Simulation summary

KZnP in P6_3/mmc | AFQMC on the volume (with the RPA's size correction) | B0 (AFQMC) 34.4 GPa | volume from auxiliary-field quantum Monte Carlo 24.04 Å³/atom | relative change in cell volume on going from DFT to auxiliary-field QMC -0.5 % [observed: volume 24.48 Å³/atom (diffraction)]
ferrous pyrophosphate in P-1 | derived from the RPA on the spins' coupling (on r²SCAN+U's orbitals) (remark: too small to rank the orders) | ΔE_RPA = E(FM) − E(lowest antiparallel order) 1.4 meV per magnetic atom
Y2Ir2Ge in C2/c | r2SCAN | average volume per atom 20.1 Å³/atom
Y2Cl3 in C2/m | derived from G0W0@HSE06 | one-shot GW bandgap correction ΔEg on top of HSE06 0.44 eV
RbSbS3 in P2_1 | HSE06 | calculated Eg^dir 2.53 eV | calculated E_gap with SO coupling 2.44 eV
YSc(BO3)2 in R-3 | r2SCAN | ΔHf -3.31 eV per atom
Ba2NiUO6 in Fm-3m | r²SCAN+U (remark: the magnetic order is undecided) | magnetic moment 0.20 Bohr magnetons per atom
tau-manganese aluminum | r²SCAN+DMFT at 600 K with a fixed double counting, paramagnetic | calculated paramagnetic-phase band gap from dynamical mean-field theory 0.0 eV | largest equal-time local moment along one axis in DMFT 2.82 μB | largest PM-state long-lived site magnetic moment along one axis calculated with DMFT 2.35 μB
B2 CoGa | the RPA on formation and cohesion (on r²SCAN's orbitals) | cohesive energy in the random-phase approximation 3.74 eV per atom
promethium oxide in Ia-3 | r2SCAN (remark: 4f moments left out) | magnetic moment 0.00 Bohr magnetons per atom
CrGeSbO6 in P4_2nm, (110) surface | r²SCAN+U | E_vac − E_VBM 6.80 eV
Ca3AsCl3 in Pm-3m | r2SCAN | D_calc 2.64 g/cm³ | energy above the lowest-energy combination of other phases -24 meV atom⁻¹ | cohesive energy Ec 4.17 eV per atom
GdRhZn4 in P-6m2 | r²SCAN+rVV10 | average volume per atom 16.5 Å³/atom
Ti3S in Cmcm | r2SCAN | average volume per atom 15.1 Å³/atom
zinc-blende ZnSe in F-43m | HSE06 | bulk modulus K at the HSE06 level 62 GPa | shear modulus (HSE06) 29 GPa | HSE06 Young's modulus 76 GPa [observed: bulk modulus 62 GPa (zincblende, ultrasonic), shear modulus 29.1 GPa, Young's modulus 67.2 GPa (polycrystal, 298 K, chemical vapour deposited)]
Sc2Ir6C in Fm-3m | the RPA on formation and cohesion (on r²SCAN's orbitals) | cohesive energy in the random-phase approximation 7.11 eV per atom | formation energy from exact exchange plus RPA correlation (EXX+RPA) -0.612 eV per atom